Task: estimate the PET-OMat-S (machine-learned potential) result for cubic Te3MoO12 in Im-3m, cubic.
Answer: volume per atom 13.9 Å3/atom

Task: estimate the r²SCAN result for orthorhombic Sr3ZrSn2O9 in Pmm2, orthorhombic (remark: doubtful).
Answer: B0 166 GPa

Q: What does MACE-MPA-0 (machine-learned potential) give for hexagonal In2ScLaO6 in P-6m2, hexagonal (remark: without LO-TO splitting)?
A: The maximum zone-center phonon frequency (no LO-TO splitting) is 577 1/cm.

Q: What does PBE give for cubic Ni2AgSn in Fm-3m, cubic?
A: The near-Fermi-level density of states (DOS, window half-width ≈ 0.2 eV) is 0.584 states/eV per atom, the mean carrier speed at the Fermi energy is 6.029 10⁵ m/s, the GH is 30.95 GPa, the polycrystalline Young's modulus (Hill) is 86.22 GPa, the stiffness matrix element C11 is 144.5 GPa and the stiffness matrix element C12 is 128.8 GPa.

Q: What does PBE+U give for rhombohedral La2PbHfO6 in R-3, rhombohedral (remark: without LO-TO splitting)?
A: The maximum zone-center phonon frequency (no LO-TO splitting) is 628 1/cm.

Task: estimate the PBE result for an ultrathin sheet of Sn3PbS2Se2 (biaxially strained in plane by +1.5%).
Answer: strain-induced change in total energy 2.897 meV/atom and mean in-plane 2D stress (positive = tensile) 0.657 N/m

Task: estimate the PBEsol result for TlCu4Se3 in P4/mmm.
Answer: volume per atom 18.6 Å3/atom

Task: estimate the PBE result for CsCl-type CsAu.
Answer: electron band mass 0.27 mₑ

Q: What does PBEsol give for trigonal Cd2AsBr in P3m1, trigonal (biaxially strained by +0.5% in the (0001) plane)?
A: The computed band-gap energy is 0.00 eV.

Task: estimate the PET-OMat-S+D3(BJ) (machine-learned potential) result for WSSe in P-3m1 (+1.2% biaxial strain in the (0001) plane).
Answer: strain-induced change in total energy 4.123 meV/atom and average in-plane stress (tensile positive) 2.895 GPa

Task: estimate the MACE-MPA-0 (machine-learned potential) result for Pt3NiSi4 in R3.
Answer: formation energy -0.43 eV per atom

Task: estimate the GW (G₀W₀@LDA) result for trigonal Mo2S2SeTe in P3m1, trigonal (biaxially strained by -1.5% in the (0001) plane) (remark: doubtful).
Answer: computed band-gap energy 0.89 eV

Q: What does GW (G₀W₀@PBE) give for cubic double perovskite Cs2NaBiF6?
A: The computed band-gap energy is 7.74 eV.

Task: estimate the HSE06@PBE result for trigonal ordered Cd0.5Zn0.5S in P3m1, trigonal (biaxially strained by +2% in the (0001) plane).
Answer: computed lowest direct band-gap energy E_dir 2.431 eV

Task: estimate the PBE result for rock-salt InAs in Fm-3m.
Answer: volume per atom 23.7 Å3/atom
As measured, InAs (F-43m) has a volume of 27.79 Å³/atom (diffraction).

Q: What does LDA give for an ultrathin sheet of ordered Hf0.5Zr0.5S2?
A: The electron affinity is 5.51 eV.

Q: What does PBE+D3(BJ) give for an ultrathin sheet of GaTe (biaxially strained in plane by +1.5%)?
A: The ionization potential is 5.27 eV.

Q: What does PBEsol give for 4H-SiC (biaxially strained by -4.5% in the (0001) plane)?
A: The wavenumber of the lowest-lying optical phonon at the Brillouin zone centre (negative if imaginary) is 185.4 1/cm and the average high-frequency dielectric constant is 7.126.
In experiments on unstrained SiC (4-layer polytype, P63mc), the electronic permittivity is 6.78 (along c, fit to measured refractive indices).

Task: estimate the r²SCAN result for Mg2Zn3O5 in Cm.
Answer: volume per atom 11.8 Å3/atom

Q: What does PBE give for orthorhombic RhCo3 in Cmc2_1, orthorhombic?
A: The formation energy is 0.03 eV per atom.

Q: What does SevenNet-0 (machine-learned potential) give for orthorhombic CsLaAl2Ge2 in Pmm2, orthorhombic (biaxially strained by +2.4% in the (001) plane)?
A: The volume per atom is 27.9 Å3/atom.

Task: estimate the PBEsol result for orthorhombic ordered Hf0.75Ti0.25Se2 in Cmmm, orthorhombic (remark: doubtful).
Answer: near-Fermi-level density of states (DOS, window half-width ≈ 0.4 eV) 0.499 states/eV per atom

Q: What does r²SCAN+rVV10 give for AsSbSTe2 in R3m?
A: The volume per atom is 27.1 Å3/atom.

Task: estimate the LDA result for In2Te2S in R3m.
Answer: near-Fermi-level density of states (DOS, window half-width ≈ 0.2 eV) 0.329 states/eV per atom

Q: What does PBE give for spinel Sn3N4 in Fd-3m (remark: doubtful)?
A: The harmonic average of the effective mass of holes over crystal directions is 0.820 mₑ.

Task: estimate the PET-OMAD-S (machine-learned potential) result for monoclinic ordered Ge0.125Si0.875 in Pm, monoclinic (fixed PbSi7 cell).
Answer: GH 48.06 GPa, polycrystalline Young's modulus (Hill) 113.7 GPa, Poisson's ratio (Voigt–Reuss–Hill average) 0.182, longitudinal sound speed in the polycrystalline material 6.973 km/s, polycrystalline transverse sound velocity 4.347 km/s and ΘD (elastic) 509.2 K

Task: estimate the LDA result for cubic SrTiO3.
Answer: volume per atom 11.5 Å3/atom
Experimentally, SrTiO3 (Pm-3m) has a volume of 11.85 Å³/atom (diffraction).

Task: estimate the PBEsol result for tetragonal SnZnS2 in P4/mmm, tetragonal.
Answer: formation energy -0.40 eV per atom

Q: What does PBEsol give for HfTiO4 in Pc (-2.4% biaxial strain in the (001) plane)?
A: The volume per atom is 10.5 Å3/atom.

Task: estimate the PBEsol0 result for Al2NP in R3m (+3.38% shear strain between [0001] and [1-100]).
Answer: computed lowest direct band-gap energy E_dir 0.820 eV

Task: estimate the optB88-vdW result for rhombohedral ordered In0.5Ga0.5Se in R3m, rhombohedral.
Answer: wavenumber of the lowest-lying optical phonon at the Brillouin zone centre (negative if imaginary) 41.38 1/cm

Task: estimate the PET-OMat-S (machine-learned potential) result for In6Te7 in P21/m (at 6 GPa).
Answer: volume per atom 28.0 Å3/atom